Compound & Space group & System & measured & Functional & V/N [Å3/atom] \\
\hline
tetragonal PbTiO3 & P4mm & -1.6% biaxial strain in the (001) plane & unstrained PbTiO3 (P4mm): volume = 12.62 Å³/atom (298 K, diffraction) & PET-MAD-S 1.6 (machine-learned potential) & 13.3 \\
La₄HfTi₃O₁₄ & R3̄m, rhombohedral & -3.6% biaxial strain in the (0001) plane & - & PET-MAD-S 1.6+D3(BJ) (machine-learned potential) & 12.5 \\